* Pb2Cu2F15 (space group #2): PBE max. atomic moment 0.75 μB, μ0M 0.00 T, FM stabilisation energy against the most favourable competing order -1 meV per magnetic atom
* Nb4MnB5 (space group #63): r2SCAN ρ 7.32 g/cc, energy above the lowest-energy combination of other phases 34 meV atom⁻¹, cohesive energy Ec 6.73 eV atom⁻¹, DOS at EF 0.23 per eV per atom
* EuZr4S5 (space group R-3m): r2SCAN ρ 5.86 g/cc, energy above the lowest-energy combination of other phases 234 meV atom⁻¹, cohesive energy Ec 5.72 eV atom⁻¹, DOS at EF 0.48 per eV per atom
* Zr2CS MAX phase: r2SCAN B0 173 GPa [measured: bulk modulus = 186 GPa (powder, 295 K, synchrotron XRD in a diamond anvil cell to 46 GPa)]
* marcasite FeTe2: r2SCAN ρ 8.13 g/cc, energy above the lowest-energy combination of other phases 25 meV atom⁻¹, cohesive energy Ec 3.13 eV atom⁻¹ [measured: density = 8.094 g/cm³ (300 K), cohesive energy = 3.02 eV per atom (atomization enthalpy at 298 K, from formation enthalpy)]
* YPtSi (space group #187): r2SCAN ρ 9.07 g/cc, cohesive energy Ec 6.08 eV atom⁻¹, DOS at EF 0.53 per eV per atom
* VWC2 (space group #160): PBE formation energy per atom -0.3 eV atom⁻¹
* Li10Zn2O7 (space group #2): r2SCAN total magnetic moment per atom 0.0 μB/atom
* Li2NiCu3Ge2 (space group #129): derived from the RPA on formation and cohesion (on PBEsol's orbitals) RPA-calculated energy of formation per atom of lithium -0.93 eV
* TbCuO2 (space group #166): r2SCAN ρ 6.80 g/cc, energy above the lowest-energy combination of other phases 22 meV atom⁻¹
* Co2As2O7 (space group #8): r2SCAN+U total magnetic moment per atom 0.0 μB/atom
* Tl2NiFeCl6 (space group #123): r2SCAN+U+rVV10 ρ 5.32 g/cc